GFN1-xTB (tight binding) gives a neutral Si-on-Ge antisite (next to 3 Ge and 1 Si) in Ge2Si (P3m1) (under +4.5% of biaxial strain in the (0001) plane ({111} on the underlying cubic axes), 24-atom cell) a calculated largest gap near E_F of 0.283 eV and a calculated energy separation between the highest filled and lowest empty states of 0.283 eV. GGA-PBEsol gives orthorhombic iron monoboride (#63) a cell volume per atom of 7.7 Å^3/atom. Experimentally, FeB (Pnma) has a volume of 8.23 Å³/atom (300 K, diffraction). r2SCAN+D3(BJ) predicts that a 2D form of monoclinic Sn2Pt2S7Se (#8) (1-layer) (remark: doubtful) has an electron affinity (EA) of 4.75 eV. GGA-PBE gives the (001) surface of C54 TiGe2 (Fddd) (6.6 Å film) an electron work function of 4.10 eV. HSE06@PBE gives a (11-20) slab of rhombohedral Li2HCl (#166) (11.6 Å thick layer) an electron affinity (EA) of 1.50 eV. GGA-PBE predicts that a (11-20) slab of hexagonal Ni2AsBi (#187) (3.8 Å thick layer) has an electronic DOS in a window of about ±0.2 eV centered on the Fermi energy of 0.624 states/eV per atom. GGA-PBEsol predicts that a neutral rhenium vacancy defect in trigonal NbReSi (#157) (cell size N_atoms = 27) has an electronic DOS in a window of about ±0.4 eV centered on the Fermi energy of 0.483 states/eV per atom. LAK gives cubic MgCdCr4Se8 (#216) a calculated E_gap of 1.01 eV. GGA-PBE predicts that the (110) surface of D03 Fe3Co (Fm-3m) (4.0 Å film) has a calculated E_gap of 0.00 eV. GGA-PBEsol gives a film, in (100) orientation, of lithium vanadium oxyfluoride (film thickness ~9 Å, plane indexed on the ordered lattice, Fe replacing the outermost V atoms) a magnetic moment per atom of 0.32 μB/atom. revPBE+D3(BJ) gives monoclinic Al2InGa3P6 (#8) (remark: doubtful: the cell isn't fully relaxed) a hole effective mass (harmonic mean over directions) of 0.279 mₑ and an InGaP2–AlGaP2 mixing energy (Cm endmembers as reference) of 4.512 meV/atom. HSE06@PBE predicts that tetragonal Lu2Si3N4O3 (#113) has a calculated minimum vertical band gap of 4.638 eV. DFT-LDA gives a neutral Sb vacancy in BSbO4 (I-4) (24-atom cell) a total spin magnetic moment of the cell of 5 μ_B and a maximum local spin moment of 0.683 μ_B. r2SCAN+rVV10 predicts that Au substituting for Cu in tolbachite (CuCl2) (C2/m) (25% Au) (remark: doubtful: the moment doesn't fit the electron count, so bands are partly filled on this k-mesh) has a total spin magnetic moment of the cell of 2.8 μ_B and a maximum local spin moment of 0.527 μ_B. GGA-PBEsol gives the (0001) surface of hexagonal La2O3 (P-3m1) (6.0 Å film) an electron affinity (EA) of 1.69 eV. Experimentally, La2O3 (P-3m1) has an electron affinity of 1.9 eV. PBE+D3(BJ) predicts that orthorhombic NbMo3Se8 (#25) (remark: doubtful) has an electronic DOS in a window of about ±0.4 eV centered on the Fermi energy of 0.279 states/eV per atom.